Simulation summary

When tetragonal Fe₂CoZnC [P4/mmm] is calculated with GGA-PBE, the calculated bandgap energy is 0.0 eV.
We ran r²SCAN on orthorhombic Y₂PtSn [Pmn2₁] and found that its total magnetic moment per atom is 0.0 μB/atom.
We ran r²SCAN on LiLa(CN2)2 [C2/c] and found that its total magnetic moment per atom is 0.0 μB/atom.
We ran r²SCAN on orthorhombic Zr₃N₄ [Pnma] and found that its formation energy is -1.7 eV per atom.
We ran r²SCAN on orthorhombic EuPtSb [Pnma] and found that its bulk modulus K is 91 GPa.
We ran HSE06 under pressure (with r2SCAN's cells and pressures) on orthorhombic Ca₄LaSbTe₄ [Cmcm] and found that its HSE06 volume deformation potential of the minimum direct band gap is 2.83 eV.
We ran r²SCAN on hexagonal Nd₃Tm₃AuBi₂ [P6̄2m] (remark: 4f moments left out) and found that its largest atomic magnetic moment is 0.40 μ_B, its saturation magnetisation μ_0M_s is 0.22 T, its magnitude of the spin polarisation of the Fermi-level density of states is 38 % and its energy by which FM order is favored over the best competing order is 30 meV per magnetic atom.
We ran DFT-LDA on HgTe [F-43m] and found that its formation energy is -0.1 eV per atom. Experimentally, it has a formation enthalpy of -7.6 kcal/mol, or -0.165 eV/atom (298 K).
We ran DD-r2SCANH with spin-orbit coupling on orthorhombic ScSeI [Pmmn] and found that its DD-r2SCANH minimum direct gap minus fundamental gap is 0.08 eV.
We ran RPBE against the same mixture on monoclinic (S₄)(PF₆)₂ [C2/m] (compare: mixture) and found that its ΔE_RPBE vs. competing-phase mixture is 40 meV per atom.
When monoclinic Cs₂GeSi [C2] is calculated with r²SCAN, the average volume per atom is 40 Å3/atom.
We ran r2SCAN+rVV10 on orthorhombic CaBi₂ [Cmcm] and found that its average volume per atom is 31 Å3/atom. In experiments on it, the volume is 30.82 Å³/atom (diffraction).